At the r2SCAN (Freysoldt) level, VO3 (threefold site) adjacent to Sn in HfO2 with Δμ(O) = −3.9 eV shows a thermodynamic trap depth for the first electron of 2.06 eV, an optical ionisation energy of the first captured electron of 3.59 eV, a U parameter of the defect centre of -0.531 eV and an E_binding of 0.379 eV.

At the DFT (r2SCAN) level, Rb3IrF6 (P2_1/c) shows a calculated density of 4.92 g/cm³, a formation energy with respect to competing phases of 9 meV atom⁻¹ and an E_coh of 3.96 eV/atom.

According to r2SCAN+rVV10, barium monouranate (I4_1/a) has a ΔHf of -3.24 eV/atom. When BaUO4 (Pbcm) is measured, the formation enthalpy is -1994 kJ/mol (compiled experimental value).

According to r2SCAN+D4, ThTeO4 (Pbcn) has a ΔHf of -2.66 eV/atom.